Computed values

Ge1 Hg1 Sb2 [#122] | r²SCAN+rVV10 | bulk elastic modulus 50 GPa
Cu2 O12 Ta2 Ti2 Zn1 [#34] | r²SCAN+U | bulk elastic modulus 223 GPa
O4 W1 Zr1 [#166] | r²SCAN+U | bulk elastic modulus 279 GPa
Cd1 O2 Zn1 [#122] | r²SCAN+rVV10 | bulk elastic modulus 130 GPa
bismuth selenochloride [#62] | r²SCAN+rVV10 | bulk elastic modulus 24 GPa
Co1 O6 Sr1 Ti2 [#31] | r²SCAN+U | bulk elastic modulus 163 GPa
Cs2 Si1 Te3 [#12] | r²SCAN+rVV10 | bulk elastic modulus 12 GPa
C11b niobium disilicide | DFT-PBEsol | bulk elastic modulus 183 GPa; vs measured: NbSi2 (P6222): bulk modulus 191.5 GPa (single crystal, resonant ultrasound spectroscopy)
P2 S6 Tb7 [#225] | DFT (r2SCAN) | bulk elastic modulus 84 GPa
SrGe2As2 [R-3m] | DFT (r2SCAN) | bulk elastic modulus 49 GPa
Fe1 Mo1 O3 [#155] | r²SCAN+U | bulk elastic modulus 207 GPa
Cu9 Sc5 Se12 [#157] | r²SCAN+rVV10 | bulk elastic modulus 77 GPa
lead molybdate [#14] | r²SCAN+U | bulk elastic modulus 37 GPa; vs measured: PbMoO4 (wulfenite, I41/a): bulk modulus 72.4 GPa (single crystal, 298 K, adiabatic)
Ca3Co4Ge4 [I-43m] | DFT (r2SCAN) | bulk elastic modulus 83 GPa
TiNb2C3 [I41/amd] | DFT (r2SCAN) | bulk elastic modulus 298 GPa
Br1 I3 Pd2 [#2] | DFT (r2SCAN) | bulk elastic modulus 10 GPa
Hg2SiTe4 [I-42m] | r²SCAN+rVV10 | bulk elastic modulus 29 GPa
Al5 In1 Sb6 [#8] | r²SCAN+rVV10 | bulk elastic modulus 52 GPa
Ru2HfGa [Fm-3m] | DFT (r2SCAN) | bulk elastic modulus 214 GPa
Ag2MgGeS4 [I-42m] | DFT (r2SCAN) | bulk elastic modulus 61 GPa
Hf1 Rb8 S4 [#216] | r²SCAN+rVV10 | bulk elastic modulus 7 GPa
LiGa6Si [Imma] | r²SCAN+rVV10 | bulk elastic modulus 58 GPa
Be2 Te3 Zn1 [#156] | r²SCAN+rVV10 | bulk elastic modulus 57 GPa
Sc2InC [P63/mmc] | DFT (r2SCAN) | bulk elastic modulus 90 GPa